DFT results

Formula & Space group & Case & Theory & Calculated electronic band gap [eV] & experiment \\
\hline
Mo$_2$Se$_3$Te & P3m1, No. 156 & -1.2% biaxial strain parallel to (0001) & GW (G₀W₀@LDA) & 0.94 & Mo2Se3Te (alloy, P63/mmc): optical gap 1.42 eV (1 layer, photoluminescence peak) \\
chalcopyrite zinc silicon arsenide & - & -3% biaxial strain parallel to (100) & HSE06@PBE & 1.46 & unstrained ZnSiAs2 (chalcopyrite, I-42d): band gap 1.7 eV (300 K, direct) \\
cadmium zinc sulfide (CdZn$_2$S$_3$) & P3m1, No. 156 & uniaxial strain ε = -3.6% along [1$\bar{1}$00] & PBE & 1.27 & - \\
orthorhombic cesium lead bromide & Pnma, No. 62 & +2.4% biaxial strain parallel to (001) & PBEsol & 2.66 & - \\
CuGaAl intermetallic & Fmmm, No. 69 & +1.5% biaxial strain parallel to (001) & PBE & 0.00 & - \\
silver bismuth sulfide & R$\bar{3}$m, No. 166 & - & r2SCAN & 0.78 & AgBiS2 (phase not stated): band gap 0.9 eV (reflectivity) \\
yttrium aluminum nitride (YAl$_3$N$_4$) & P$\bar{4}$3m, No. 215 & at 4 GPa & HSE06@PBE & 3.78 & - \\
Nb2WMoSe8 & Pmm2 & -2.25% uniaxial strain along [001] & PBE & 0.00 & - \\
cesium tin(IV) iodide & Fm$\bar{3}$m, No. 225 & - & LDA (VWN) & 0.00 & - \\
Hf$_2$N$_2$O & C2/c, No. 15 & -3% biaxial strain parallel to (001) & HSE06 & 3.22 & - \\
CoPt$_3$Al$_6$ intermetallic & P3m1, No. 156 & - & LDA & 0.00 & - \\
rutile-type ruthenium dioxide & - & -1.2% biaxial strain parallel to (001) & r2SCAN+rVV10 & 0.00 & unstrained RuO2 (rutile, P42/mnm): band gap 0 eV (metallic, no gap) \\
platinum nickel telluride (PtNiTe$_2$) & P$\bar{3}$m1, No. 164 & uniaxial strain ε = +1.5% along [1$\bar{1}$00] & PBEsol & 0.00 & - \\
MoWSe$_2$Te$_2$ & P3m1, No. 156 & at 1.5 GPa & HSE06@PBE & 0.89 & - \\
TiCoSi & P-62m & +0.75% uniaxial strain along [0001] & PBEsol & 0.00 & - \\
AlBN$_2$ & R3m, No. 160 & +1% biaxial strain parallel to (0001) & PBE0@PBE & 5.14 & - \\
wurtzite AlP & P63mc & +2% uniaxial strain along [1-100], other dimensions held & BLYP & 2.06 & unstrained AlP (zincblende, F-43m): band gap 2.45 eV (298 K, indirect) \\
magnesium tin oxide (Mg$_3$SnO) & Pm$\bar{3}$m, No. 221 & - & LDA & 0.00 & - \\
Al3GaP4 & P-43m & - & GW (G₀W₀@PBE) & 2.27 & - \\
Ba3ZnP2S & P4/mmm & at 1.5 GPa & PBE0 & 1.52 & - \\
thallium lithium bismuth chloride (Tl$_2$LiBiCl$_6$) & P4/mmm, No. 123 & - & HSE06@PBE & 2.17 & - \\
Zr2Sn2S7Se & P3m1 & at 2 GPa & HSE06@PBE & 1.22 & - \\
BiSc5Se2Te7 & - & sheet & HSE06 & 1.51 & - \\
L12 GaPt$_3$ & Pm$\bar{3}$m, No. 221 & uniaxial strain ε = -1.5% along [111] & PBEsol & 0.00 & - \\
lead scandium tantalate & P4/mmm, No. 123 & - & PBE & 2.09 & - \\
InB2P3 & R3 & +2% biaxial strain in the (11-20) plane & HSE06@PBE & 0.96 & - \\
ReTiS$_2$Se$_2$ & - & sheet & WC & 0.00 & - \\
Mg$_4$NPCl$_2$ & I$\bar{4}$m2, No. 119 & - & HSE06@PBE & 2.60 & - \\
NaNbN2 & R-3m & - & PBEsol & 1.00 & - \\
zirconium titanate & P$\bar{4}$m2, No. 115 & - & HSE06 & 3.86 & ZrTiO4 (alloy, Pbcn): band gap 3.65 eV (diffuse reflectance at room temperature) \\
hexagonal gallium nitride & - & +3.6% biaxial strain parallel to (11$\bar{2}$0) & HSE06@PBE & 2.48 & unstrained GaN (wurtzite, P63mc): band gap 3.45 eV (298 K) \\
W$_2$SeTe$_3$ & P3m1, No. 156 & under uniaxial strain of -4.5% in the [1$\bar{1}$00] direction, other dimensions fixed & r2SCAN+rVV10 & 0.73 & - \\